At the DFT (r2SCAN) level, Zn2ZrMo4N8 (space group P2/c) shows a shear modulus of 128 GPa and a Young's modulus of 331 GPa.
At the G₀W₀@r²SCAN level, V2O5 (space group Ama2) shows a complexity factor of the electrons by G0W0 of 1, an electron mass by G0W0, in the lightest direction of 1.13 mₑ, an electron mass by G0W0, in the heaviest direction of 1.14 mₑ, an assured complexity factor of the electrons by G0W0 of 1 and an assured density-of-states mass of the electrons by G0W0 of 1.10 mₑ.
At the r²SCAN+rVV10 level, PbSbSeSF (space group C2/m) shows a shear modulus of 14 GPa and a Young's modulus of 36 GPa.
According to r²SCAN+rVV10, MgAgAu14 (space group P4/mmm) has a volume of 17.1 Å³/atom.
In the lab, LaCuO2 (R-3m) shows a bulk modulus of 154 GPa (delafossite, powder, 298 K, 3rd-order Birch-Murnaghan fit, high-pressure XRD). At the r²SCAN+U level, delafossite LaCuO2 (space group R-3m) shows a bulk modulus of 107 GPa.
At the r²SCAN+rVV10 level, LuTe (space group P6_3/mmc) shows a formation energy of -1.31 eV/atom.
At the r²SCAN, from the optical spectrum level, Li5ZnSi2 (space group I-42d) shows a plasma energy of the free electrons of 4.76 eV.
According to hybrid DFT (HSE06), GaGe2Si4As (space group R3m) has a computed least direct gap of 1.26 eV.
In the lab, Ga2Te5 (I4/m) shows a smallest direct gap of 1.36 eV (film, optical absorption corrected for scattering). At the hybrid DFT (HSE06) level, Ga2Te5 (space group C2/m) shows a computed band gap of 0.81 eV.
At the hybrid DFT (HSE06) level, Cs2Al7Sb5 (space group P-4m2) shows a net magnetic moment of 0.00 μB/atom.
According to r²SCAN+U, CuMoO4 (space group P2_1/c) has a density of 4.35 g/cm³ and an energy above competing phases of 26 meV/atom.
At the Meep, on r²SCAN level, Sr2Nb5O9 (space group P4/mmm) shows a wire-grid extinction ratio at 365 nm of 12.5 dB and a wire-grid transmittance at 365 nm of 65 %.
According to DFT (r2SCAN), LaInBi2 (11-2) (space group P2_1/m) has a surface energy of 0.51 J/m2.
According to hybrid DFT (HSE06), SiS2 (space group P4/nmm) has a computed least direct gap of 4.17 eV.
According to DFT (r2SCAN), DyScS3 (121) (space group Pnma) has a surface energy of 0.74 J/m2.
According to DFT (r2SCAN), Mg14Ti7O12N9 (space group P-3m1) has a volume of 9.4 Å³/atom.
At the r²SCAN+rVV10 level, MnAlSi (space group I4mm) shows a computed band gap of 0.87 eV.
According to r²SCAN+rVV10, LaB (space group R-3m) has a formation energy of -0.28 eV/atom.
According to DFT (PBEsol), Ti5Si2P2 (space group Cmce) has a bulk modulus of 159 GPa.
According to hybrid DFT (HSE06), In8Sn2O15 (space group C2/c) has a net magnetic moment of 0.00 μB/atom.
According to DFT (r2SCAN), In2O3 (10-1) (space group C2/m) has a surface energy of 0.90 J/m2.
At the r²SCAN+rVV10 level, GeAs2Te4 (101) (space group C2/m) shows a surface energy of 0.32 J/m2.
At the vdW-DF3-opt2 level, Bi3Se4 (space group R-3m) shows a net magnetic moment of 0.00 μB/atom.
According to DFT (r2SCAN), CdIn2TiO6 (space group R3) has a shear modulus of 67 GPa and a Young's modulus of 178 GPa.
At the r²SCAN+rVV10 level, TlCu3In6GeSe13 (space group R3) shows a density of 5.70 g/cm³, an energy above competing phases of 28 meV/atom and a cohesive energy of 3.44 eV/atom.
According to DFT (r2SCAN), the (0001) surface of Hf2Zr3B10 (space group P6/mmm) has a surface energy of 3.98 J/m2.
At the a fit to the RPA's screening (on r²SCAN's bands) level, Si28B4C31 (space group P-43m) shows an inverse range of the screening of 1.42 Å⁻¹.
According to r²SCAN+rVV10, Mg2HgCdSe4 (space group I-42m) has a lattice thermal conductivity in its best direction at 300 K by the Boltzmann equation in r2SCAN of 2.21 W/(m K).
At the a photodiode's simulation (drift-diffusion, with HSE06's gap and AMSET on r²SCAN's bands) level, BiSe2 (space group C2/m) shows a photodiode bandwidth of 13.37 GHz, a bandwidth-efficiency product of 13.37 GHz, a saturation current density of 2752.1 A/cm² and a quantum efficiency at 530 nm of 100 %.
At the r²SCAN's bands fitted to HSE06's (with spin-orbit coupling) level, K4CdGa12Sb6P4 (space group I-43m) (temperature: 900, bands: hse06, carriers: electrons, doping: 19) shows a band gap of the bands used, in HSE06 with spin-orbit coupling of 1.06 eV.
According to DFT (r2SCAN), the (031) surface of LaPtGe2 (space group Immm) has a work function of 3.33 eV.
In experiments on Li2Si (phase not stated), the Young's modulus is 68 GPa (approximate, read from a plot, nanoindentation). At the DFT (r2SCAN) level, Li2Si (space group R-3m) shows a shear modulus of 27 GPa and a Young's modulus of 64 GPa.